compound  space group  system  observed  method  volume per atom [Å3/atom]
Cd4SSe3  Pm  +1.6% biaxial strain in the (001) plane  -  r²SCAN  28.3
ordered CsBa₀.₅Sr₀.₅As₀.₅Sb₀.₅  Pmm2, no. 25  -  -  GGA-PBEsol  45.0
YScSeS  Cm, no. 8  -  -  r²SCAN  21.0
AgGa₂Al₅  Fmmm, no. 69  -  -  HSE  16.8
LuAl  Pm-3m, no. 221  +0.8% uniaxial strain along [001]  -  GGA-PBEsol  20.9
AlB2-type CrB₂  P6/mmm, no. 191  -  volume 7.82 Å³/atom (diffraction)  MACE-MPA-0 (machine-learned potential)  7.5
Ba₄Cu  Pm-3m, no. 221  -  -  WC  50.5
NiAu₄Ag  P4/mmm, no. 123  -  -  BEEF-vdW  17.3
Pd₂PtAl  P4/mmm, no. 123  -  -  r²SCAN  14.5
ordered In₀.₂₅Ga₀.₇₅As  Pmm2, no. 25  +0.5% biaxial strain in the (010) plane  -  GGA-PBEsol  24.1
CsRbAu2Cl2F4  Cm  -  -  HSEsol+SOC  25.8
ordered Mg₀.₄Zn₀.₆Se₀.₈Te₀.₂  R3m, no. 160  -  -  SevenNet-0 (machine-learned potential)  26.2
Sc₂S  P4/nmm, no. 129  +1.5% biaxial strain in the (100) plane  -  HSE  20.7
ZrCoZn  Cmcm, no. 63  -  -  r²SCAN+rVV10  15.0
C15 NbCr2  Fd-3m  -2.4% uniaxial strain along [110]  unstrained NbCr2 (Fd-3m): volume 14.13 Å³/atom (diffraction)  GGA-PBEsol  13.4
ordered PbGe₀.₂₅Sn₀.₇₅  Amm2, no. 38  -  -  PET-MAD-S 1.6 (machine-learned potential)  36.7
HfSiGe₂O₈  P2/m, no. 10  -  -  GGA-PBEsol  9.8
In2BNP2  Cm  -  -  r²SCAN  17.1
ScAgGa  P-6m2, no. 187  -0.75% uniaxial strain along [1-100]  -  r²SCAN  18.3
Al3P2As  Imm2  at 2 GPa  -  GGA-PBEsol  20.8
WPt₃  P4/mmm, no. 123  -  -  DFT-LDA  14.8
PtS  P4₂/mmc, no. 131  at 6 GPa  PtS (P42/mmc) at ambient pressure: volume 18.36 Å³/atom (diffraction)  DFT-LDA  17.2
K2Li2PtO4  C2/m  -  -  r²SCAN  12.0
Cu₃Al  I4/mmm, no. 139  -  -  PET-OMAD-S (machine-learned potential)  11.9
ZnO  P4₂/mnm, no. 136  -  ZnO (P63mc): volume 11.90 Å³/atom (298 K, diffraction)  LDA+U  11.2
Lu₂Si₂O₇  C2/m, no. 12  at 8 GPa  Lu2Si2O7 (C2/m) at ambient pressure: volume 12.51 Å³/atom (293 K, diffraction)  r²SCAN+rVV10  11.8
AlAs  -  -  volume 22.67 Å³/atom (diffraction)  GGA-PBEsol  22.8
cubic Laves phase ZrCo₂  -  -1.6% uniaxial strain along [001]  unstrained ZrCo2 (Fd-3m): volume 13.89 Å³/atom (diffraction)  TM  13.2
CsAgAsCl₆  C2, no. 5  -  -  r²SCAN  33.9
AgBF₄  Cmcm, no. 63  -  AgBF4 (Pnma): volume 12.09 Å³/atom (diffraction)  r²SCAN+D3(BJ)-ATM  13.2
Ga₅AlP₆  Pmm2, no. 25  -  -  GGA-PBEsol  20.2
InGa₄AlNAs₅  Cm, no. 8  -  -  DFT-LDA  20.8